WC run on RuO2 [I41/amd] finished: electronic density of states near the Fermi level (within about 0.2 eV) = 0.677 states/eV per atom
DFT (PBE) run on IrRu2Nb [Fm-3m], on the lattice of NbRu2Al finished: mean distance to the closest neighbouring atom = 2.678 Å, mean distance d_avg of the 8 nearest atoms from the Ir site = 2.678 Å
SevenNet-0 (machine-learned potential) run on IrCoRu2Si8 [R-3m] finished: E_f = -0.43 eV atom⁻¹
PBE+U run on NiZnRbF6 [Imma] finished: average volume per atom = 15.5 Å³/atom
DFT (PBEsol) run on CoIr [R-3m], -0.8% biaxial strain in the (0001) plane finished: electronic density of states near the Fermi level (within about 0.4 eV) = 1.275 states/eV per atom, maximum local spin moment = 1.419 Bohr magnetons, elastic strain energy = 3.740 meV atom⁻¹, avg. in-plane stress (+ = tension) = -6.011 GPa
DFT (PBEsol) run on GeTiO4 [I41md] (remark: doubtful: it includes the strain energy of another functional's geometry) finished: E_f = -2.42 eV atom⁻¹
PBE+D4 run on In5Te3S2 [I4/mmm] (remark: doubtful: it includes the strain energy of another functional's geometry) finished: E_f = -0.44 eV atom⁻¹
DFT-LDA run on Cr2Te3 (dichromium tritelluride) [R-3] finished: ρ = 7.387 g/cm^3, mean distance to the closest neighbouring atom = 2.648 Å, lattice parameter a = 6.643 Å, c-axis length = 17.18 Å, mean distance d_avg of the 4 nearest atoms from the Te site = 2.657 Å; vs experiment: Cr2Te3 (P-31c): density 7 g/cm³
DFT (PBE) run on PtFeLaGe2 [I-4m2], on the lattice of LaFePtSi2 finished: electronic density of states near the Fermi level (within about 0.2 eV) = 0.586 states/eV per atom
DFT (PBE) run on Cu2H2OS [Pm], -2.4% uniaxial strain along [010], other dimensions held finished: elastic strain energy = 2.407 meV atom⁻¹, uniaxial stress (tension positive) = -2.417 GPa
r²SCAN+rVV10 run on ordered W0.5Mo0.5SeTe [P3m1] finished: hole eff. mass (directional harmonic avg.) = 0.955 m0
PBE+D3(BJ) run on MoSTe [R3m] finished: ρ = 6.949 g/cm^3, mean distance to the closest neighbouring atom = 2.516 Å, lattice parameter a = 3.326 Å, c-axis length = 19.12 Å, mean distance d_avg of the 6 nearest atoms from the Mo site = 2.565 Å
revPBE run on HfN [P63/mmc] finished: calculated band-gap energy = 0.00 eV; vs experiment: HfN (Fm-3m): band gap 0 eV (a metal, no gap)
r2SCAN meta-GGA run on Cr (elemental chromium) [Im-3m], at 3 GPa finished: average volume per atom = 11.1 Å³/atom; vs experiment: Cr (Im-3m) at ambient pressure: volume 11.99 Å³/atom (diffraction)
HSE03 run on HfZrO4 [P-4m2] finished: calculated min. direct gap = 5.705 eV
DFT (PBE) run on MgZnO2 [R-3m], -2.4% biaxial strain in the (0001) plane finished: average volume per atom = 9.6 Å³/atom